DFT results

DFT-PBEsol run on lead mercury tin telluride Pb₂HgSn₂Te₅ (space group P4mm), +2% (001) biaxial strain finished: volume = 32 Å³/atom
DFT-PBE run on titanium carbide Ti₄C₃ (space group R3m) finished: volume = 12 Å³/atom
vdW-DF run on lithium magnesium hydride LiMgH₂ (space group P4/mmm) finished: theoretical band gap = 0.0 eV
SCAN run on KI (space group Fm-3m), at 2 GPa finished: theoretical band gap = 4.9 eV; vs experimental value: KI (rocksalt, Fm-3m) at ambient pressure: band gap = 6.2 eV
PET-OMAD-S (machine-learned potential) run on barium sulfide BaS (space group P6₃/mmc), starting prototype: NiAs finished: energy relative to the rocksalt structure = 97.26 meV/atom
SevenNet-l3i5 (machine-learned potential) run on titanium indium oxide TiIn₃O₆ (space group R3) finished: energy of formation = -1.9 eV/atom
DFT-PBEsol run on Pt4S3Se3Te2 (space group Pm), -1.6% uniaxial strain along [010] finished: volume = 21 Å³/atom
DFT-PBEsol run on HfTaC2 (space group P4/mmm), on the lattice of VTaC2 finished: bulk modulus = 514 GPa
PET-OMat-S (machine-learned potential) run on TiMo₃Ru₄ intermetallic (space group Cmmm) finished: energy of formation = -0.1 eV/atom
DFT-PBEsol run on zinc carbide Zn₂C (space group Pnnm) finished: density = 6.479 g/cm³, mean distance to the nearest neighbour = 2.008 Å, lattice constant a = 4.712 Å, lattice constant b = 4.747 Å, lattice constant c = 3.272 Å, mean distance from the Zn site to its 3 nearest neighbours = 2.078 Å
DFT-PBE run on ZrNbN2 (space group P3m1), +6.75% shear strain between [11-20] and [1-100] finished: density of states within about 0.4 eV of the Fermi level = 0.416 states/eV per atom, energy relative to the unstrained cell = 23.59 meV/atom, shear stress = 9.726 GPa
PW91 run on gallium sulfide GaS, 2D sheet finished: mean electron mass = 0.22 m_e
DFT-r2SCAN run on Ge₂Bi₂SeTe₄ (space group Cm) finished: lowest optical phonon at the zone centre (negative if imaginary) = -57.50 cm⁻¹
DFT-PBEsol run on Ni₃Al intermetallic (space group Pm3̄m), lattice parameters set to Ni₃Sb values finished: mean distance to the nearest neighbour = 2.603 Å, mean distance from the Al site to its 12 nearest neighbours = 2.603 Å
DFT (LDA) run on ordered Sc₀.₇₅Al₀.₂₅N (space group Cmmm), +2% [001] uniaxial strain (remark: doubtful) finished: lowest optical phonon at the zone centre (negative if imaginary) = 130.0 cm⁻¹
PET-OMAD-S (machine-learned potential) run on niobium arsenide NbAs (space group Fm3̄m) finished: energy of formation = -0.3 eV/atom
DFT-PBEsol run on double perovskite Ba₂CaIrO₆ finished: volume = 14 Å³/atom; vs experimental value: volume = 14.63 Å³/atom (298 K, diffraction)
DFT-PBEsol run on hafnium oxide HfO₂ (space group Pa3̄) finished: density = 10.38 g/cm³; vs experimental value: HfO2 (tetragonal, P42/nmc): density = 10 g/cm³ (high-temperature form)
PBE+U run on yttrium iron vanadium oxide YFeVO₄ (space group P2₁/m) finished: lattice constant a = 6.202 Å, lattice constant b = 3.515 Å, lattice constant c = 8.743 Å, β of the conventional cell = 103.9 °
PBE+D3(BJ) run on WMoSe₂Te₂ (space group P3m1), +2.25% biaxial strain in (0001), no Poisson relaxation (remark: without LO-TO splitting) finished: top optical phonon = 313 cm-1
r2SCAN+D3(BJ)-ATM run on diamond (C) finished: mean electronic relative permittivity = 5.779, long-wavelength refractive index (mean over directions) = 2.404, birefringence (extraordinary less ordinary index) = 0.000; vs experimental value: electronic permittivity = 5.7 (diamond, square of refractive index), refractive index = 2.4195 (diamond, at 589 nm); C (graphite, P63/mmc): size of the birefringence = 0.5 (single crystal)
DFT-r2SCAN run on Ir finished: density of states within about 0.2 eV of the Fermi level = 0.882 states/eV per atom, mean Fermi velocity = 8.154 10⁵ m/s, shear modulus (Hill average) = 235.8 GPa, Young's modulus (Hill average) = 586.1 GPa, elastic constant C11 = 637.3 GPa, elastic constant C12 = 251.4 GPa; vs experimental value: shear modulus = 210 GPa (fcc, 298 K, annealed), Young's modulus = 528 GPa, C11 = 580 GPa (fcc, 298 K), C12 = 242 GPa (fcc, 298 K)
DFT-r2SCAN run on Sn₂Si₂SO₇ (space group Cm) finished: volume = 13 Å³/atom
DFT-r2SCAN run on titanium zirconium oxide Ti₂ZrO₆ (space group Immm) (remark: doubtful) finished: hole mass (harmonic mean over directions) = 0.617 m_e